Computed values

GW (G0W0 from PBE) predicts that chalcopyrite lithium gallium telluride has a theoretical E_gap of 2.60 eV. In the lab, it shows a band gap of 2.41 eV (chalcopyrite, single crystal, 298 K).

DFT-r2SCAN predicts that RaSr2PdO5 (space group Immm) (+1.6% uniaxial strain along [010], other dimensions held) has an electronic density of states near the Fermi level (within about 0.2 eV) of 0.228 states/eV per atom, an elastic strain energy of 2.196 meV atom⁻¹ and a σ (uniaxial, tension positive) of 3.013 GPa.

rSCAN predicts that CsVBr6 (space group F-43m) has a heat of formation of -1.22 eV per atom.

DFT-PBEsol predicts that In2GaPBi2 (space group I-4m2) (sheared by +1.2% between the [001] and [110] axes) has an electronic density of states near the Fermi level (within about 0.2 eV) of 0.088 states/eV per atom, an elastic strain energy of 0.338 meV atom⁻¹ and a τ_shear of 0.289 GPa.

PBEsol0 predicts that CsPbI3 (space group Cmcm) has a theoretical direct gap E_g,dir of 3.791 eV.

DFT-PBEsol gives Co4Al3 (space group I4/mmm) a theoretical density of 6.382 g/cc, a mean distance to the closest neighbouring atom of 2.422 angstrom, an a-axis length of 2.895 angstrom, a c of 19.67 angstrom and a mean distance between the cobalt site and the 14 closest atoms of 2.628 angstrom.

r2SCAN+D3(BJ) gives C6H8N8O8 (space group C2/m) (under 3 GPa) a volume of 8.4 Å^3/atom. In the lab, C6H8N8O8 (C2/m) at ambient pressure shows a volume of 9.69 Å³/atom (294 K, diffraction).

DFT-r2SCAN predicts that Cu2InAlO4 (space group P2/m) (-0.5% (100) biaxial strain) has a volume of 11.7 Å^3/atom.

DFT-PBEsol predicts that Eu2SnSeTe2 (space group Immm) has a volume of 30.7 Å^3/atom.

DFT-PBEsol predicts that Ga2GeN (space group P63/mmc) has a theoretical E_gap of 0.00 eV.

DFT-PBEsol gives Ga3N2As (space group I-4m2) a volume of 14.5 Å^3/atom.

DFT-r2SCAN predicts that V2MoO8 (space group Cmm2) (remark: doubtful: two programs disagree under PBEsol) has a reflectance R at λ = 589 nm of 25.54 %, a n(589 nm) of 3.037 and a k at 193 nm of 1.389.

DFT-PBEsol predicts that TaNbN2 (space group P-3m1) (+1.5% (11-20) biaxial strain) has a volume of 10.8 Å^3/atom.

DFT-r2SCAN gives Zr3TiC2Ge2 (space group P3m1) a theoretical density of 6.465 g/cc, a mean distance to the closest neighbouring atom of 2.399 angstrom, an a-axis length of 3.282 angstrom, a c of 13.51 angstrom and a mean distance between the germanium site and the 12 closest atoms of 3.069 angstrom.

DFT-r2SCAN predicts that AlB2-type PuB2 (space group P6/mmm) (+3% uniaxial strain along [0001], other dimensions held) (remark: not the ground state) has an electronic density of states near the Fermi level (within about 0.2 eV) of 1.041 states/eV per atom, a ⟨v_F⟩ of 2.372 10⁵ m/s, a spin polarisation near the Fermi level of 52.50 %, a maximum local spin moment of 4.270 Bohr magnetons, an elastic strain energy of 10.21 meV atom⁻¹ and a σ (uniaxial, tension positive) of 8.806 GPa.

PET-MAD-S 1.6 (machine-learned potential) gives MgPb3S2SeTe (space group I4mm) a volume of 28.3 Å^3/atom.

DFT-r2SCAN predicts that PbSiGe2 (space group Pmm2) has a B_0 of 57 GPa.

DFT-PBEsol gives TlGeTe3 (space group P21/m) (at 2 GPa) (remark: doubtful: the cells may differ in a second way, such as a distortion that only some of them made, so their differences needn't come from the stated change) an electronic density of states near the Fermi level (within about 0.2 eV) of 0.370 states/eV per atom.

MACE-MPA-0 (machine-learned potential) predicts that In3GaO (space group Pm-3m) has a polycrystalline longitudinal sound velocity of 2.559 km/s, a transverse elastic wave velocity in the polycrystal of 1.132 km/s and a Debye temperature from elastic constants of 138.1 K.

HSE06+BSE gives C10H6Ga2F4N4 (space group C2/m) (+1.5% uniaxial strain along [001]) an exciton binding energy (lowest direct state) of 1.485 eV, an energy of the lowest optically active exciton of 3.642 eV and a BSE refractive index at 589 nm of 1.840.

DFT-PBEsol gives TiPdNiGa (space group F-43m) a heat of formation of -0.59 eV per atom.

DFT-HSE06 predicts that BaAgCuBi2 (space group P4/nmm) (on the lattice of BaAgCuSb2) has a theoretical E_gap of 0.00 eV.

DFT-HSE06 gives TaRhCo4 (space group F-43m) (remark: doubtful) a volume of 12.8 Å^3/atom.

DFT-r2SCAN gives TiMn4Al (space group F-43m) an electronic density of states near the Fermi level (within about 0.2 eV) of 1.207 states/eV per atom.